Calculated properties

Q: What does GGA-PBEsol give for a (10-10)-oriented CaScBi2 surface in #166 (12.2 Å thin film)?
A: The vacuum work function is 3.2 eV.

Task: estimate the r²SCAN result for a 2D form of ReOF2.
Answer: unit cell dimension a 3.708 Å, unit cell dimension b 5.472 Å and thickness t measured between outermost atomic centres 4.576 Å

Task: estimate the r²SCAN result for Zr5Pt3 in #115.
Answer: heat of formation -0.8 eV per atom

Q: What does WC give for a (010)-oriented Pb5SSe2Te2 surface in #71 (9.3 Å thin film)?
A: The ionization energy is 4.4 eV.

Task: estimate the r2SCAN+SOC result for the (11-20) surface of Nb2CN in P63/mmc (7.8 Å film) (remark: doubtful: it includes the strain energy of another functional's geometry).
Answer: E_surf 2.5 J/m²

Q: What does DFT-LDA give for a (10-10)-oriented CsInBr3 surface in #148 (4.7 Å thin film) (remark: doubtful: it includes the strain energy of another functional's geometry)?
A: The E_surf is 0.2 J/m².

Task: estimate the r²SCAN result for neutral Ca_La (site 1 of 2) in CaLa3Te4 in #65 (32-atom cell, μ_i = μ_i(pure element)).
Answer: ΔE_f -0.2 eV

Task: estimate the r²SCAN result for a (100)-oriented NaAsS2 surface in #15 (13.2 Å thin film).
Answer: electron affinity χ 3.5 eV

Q: What does DFT-LDA give for a (010)-oriented Ni3Si4 surface in #12 (3.6 Å thin film)?
A: The D(E) averaged from about 0.2 eV below to about 0.2 eV above E_F is 0.423 states/eV per atom.

Task: estimate the N12 result for W_Hf (18-fold site) in Hf2Ni12P7 in #174 (1 out of 4) (remark: doubtful: it includes the strain energy of another functional's geometry).
Answer: substitution energy E_sub 3.0 eV

Task: estimate the SevenNet-l3i5 (machine-learned potential) result for neutral V_O in Ba3Nb4O12 in #229 (38-atom cell, μ_i = μ_i(pure element)).
Answer: ΔE_f 5.6 eV

Q: What does GGA-PBEsol give for a (110)-oriented film of Mn2Fe3Co2 (~11 Å thick, indexed on the ordered crystal's axes, outermost Co replaced by Pt) (remark: doubtful: the cells may be in different spin or electronic states, so their differences needn't come from the stated change)?
A: The magnetization M is 1.3 μB per atom.

Task: estimate the PET-MAD-S 1.6 (machine-learned potential) result for Cd_Sn in zeta-Cu10Sn3 in #176 (1 out of 6).
Answer: substitution energy E_sub 0.0 eV

Task: estimate the HSE result for Ba2WO5 in #62.
Answer: calculated max. energy gap near E_F 4.273 eV and calculated occupied-unoccupied gap 4.273 eV
In the lab, Ba2WO5 (Pnma) shows a band gap of 3.9 eV (powder, UV-vis diffuse reflectance).

Q: What does vdW-DF2 give for Sr2Au3Al6 in #189 (remark: doubtful: it includes the strain energy of another functional's geometry)?
A: The heat of formation is -0.6 eV per atom.

Q: What does MVS give for Zn_Cu in K2CuNbS4 in #70 (1 out of 4)?
A: The M_tot per cell is 1.001 μ_B and the largest local spin magnetic moment μ_spin is 0.297 μ_B.